{"compound": "AlSc₄CuTe₈", "space_group": "No. 111", "method": "DFT (PBEsol)", "cell volume per atom [Å3/atom]": 33}
{"compound": "ordered In₀.₅Al₀.₅As₀.₇₅P₀.₂₅", "space_group": "No. 38", "method": "PET-OMAD-S (machine-learned potential)", "cell volume per atom [Å3/atom]": 25}
{"compound": "Cu4Ni2Sn3Sb3", "space_group": "R32", "system": "+3% biaxial strain in the (11-20) plane", "method": "hybrid DFT (HSE06)", "cell volume per atom [Å3/atom]": 19}
{"compound": "RbIF₂", "space_group": "No. 194", "method": "PET-MAD-S 1.6 (machine-learned potential)", "cell volume per atom [Å3/atom]": 29}
{"compound": "ordered Hg₀.₅Cd₀.₅Se₀.₇₅Te₀.₂₅", "space_group": "No. 115", "method": "DFT (r2SCAN)", "cell volume per atom [Å3/atom]": 31}
{"compound": "MgSrO₂", "space_group": "No. 129", "method": "r²SCAN+rVV10", "cell volume per atom [Å3/atom]": 14}
{"compound": "AuLiBa₂As₂", "space_group": "No. 187", "system": "(101̄0) biaxial strain, ε = -2%", "method": "DFT (r2SCAN)", "cell volume per atom [Å3/atom]": 27}
{"compound": "In₂YKI₃Cl₃", "space_group": "No. 1", "method": "DFT (LDA)", "remark": "doubtful: it relaxed to a cell whose proportions differ from the given one's by over 8%", "cell volume per atom [Å3/atom]": 34}
{"compound": "ZrGe₅O₃", "space_group": "No. 157", "method": "DFT (PBEsol)", "cell volume per atom [Å3/atom]": 15}
{"compound": "brookite titania", "space_group": "No. 61", "method": "r²SCAN+SOC", "cell volume per atom [Å3/atom]": 11, "experiment": "volume = 10.72 Å³/atom (diffraction)"}
{"compound": "V₃TaGe₂C₂", "space_group": "No. 156", "method": "HISS", "cell volume per atom [Å3/atom]": 12}
{"compound": "HfCo₂Si₂", "space_group": "No. 139", "method": "r²SCAN+SOC", "cell volume per atom [Å3/atom]": 13}
{"compound": "Co4NiPtGa6", "space_group": "I4/mmm", "method": "HISS", "cell volume per atom [Å3/atom]": 12}
{"compound": "Al₃NiTa₂", "space_group": "No. 194", "system": "under 10 GPa", "method": "r²SCAN+rVV10", "cell volume per atom [Å3/atom]": 14}
{"compound": "AlCuIrHf", "space_group": "No. 44", "method": "DFT (r2SCAN)", "cell volume per atom [Å3/atom]": 15}
{"compound": "Rh₂Nb", "space_group": "No. 63", "method": "SevenNet-0 (machine-learned potential)", "cell volume per atom [Å3/atom]": 15}
{"compound": "ordered GeS₀.₂Se₀.₆Te₀.₂", "space_group": "No. 160", "system": "(0001) biaxial strain, ε = -0.5%", "method": "HSEsol", "cell volume per atom [Å3/atom]": 22}
{"compound": "hexagonal niobium disilicide", "method": "DFT (PBEsol)", "cell volume per atom [Å3/atom]": 14, "experiment": "volume = 14.60 Å³/atom (diffraction)"}
{"compound": "Zn₃Ba₂Si", "space_group": "No. 187", "method": "AM05", "cell volume per atom [Å3/atom]": 27}
{"compound": "Al₄NiY₃", "space_group": "No. 229", "method": "BEEF-vdW", "cell volume per atom [Å3/atom]": 21}
{"compound": "isoferroplatinum (Pt₃Fe)", "system": "(001) biaxial strain, ε = -1.6%", "method": "MEAM (force field)", "remark": "not the ground state", "cell volume per atom [Å3/atom]": 14, "experiment": "unstrained Pt3Fe (Pm-3m): volume = 14.42 Å³/atom (diffraction)"}
{"compound": "B2 TlMg", "space_group": "No. 221", "method": "DFT (LDA)", "cell volume per atom [Å3/atom]": 23, "experiment": "volume = 23.88 Å³/atom (diffraction)"}
{"compound": "ordered Mg₀.₂₅Cd₀.₂₅Zn₀.₅Te₀.₅S₀.₅", "space_group": "No. 3", "method": "r²SCAN+D3(BJ)", "cell volume per atom [Å3/atom]": 26}
{"compound": "Al₂GaN₃", "space_group": "No. 71", "system": "under 4 GPa", "method": "DFT (r2SCAN)", "cell volume per atom [Å3/atom]": 9}
{"compound": "Ag₂CaS₂", "space_group": "No. 164", "method": "PET-OMAD-S+D3(BJ) (machine-learned potential)", "cell volume per atom [Å3/atom]": 19}
{"compound": "Ni₂WTa₃", "space_group": "No. 42", "method": "DFT (r2SCAN)", "cell volume per atom [Å3/atom]": 15}
{"compound": "SnHf₂SSe₅", "space_group": "No. 8", "system": "+2% [010] uniaxial strain", "method": "HSE06+D3(BJ)", "cell volume per atom [Å3/atom]": 24}
{"compound": "CaC₂N₂S₂", "space_group": "No. 15", "method": "DFT (r2SCAN)", "cell volume per atom [Å3/atom]": 17, "experiment": "volume = 17.37 Å³/atom (diffraction)"}
{"compound": "V₂RuTa₂N₅", "space_group": "No. 156", "method": "DFT (r2SCAN)", "cell volume per atom [Å3/atom]": 10}
{"compound": "Mg₄CsPAs₂", "space_group": "No. 123", "method": "DFT (r2SCAN)", "cell volume per atom [Å3/atom]": 26}
{"compound": "Ga₄InIrY", "space_group": "No. 123", "method": "SevenNet-0 (machine-learned potential)", "cell volume per atom [Å3/atom]": 19}
{"compound": "PtErP", "space_group": "No. 216", "method": "rVV10+U", "cell volume per atom [Å3/atom]": 21}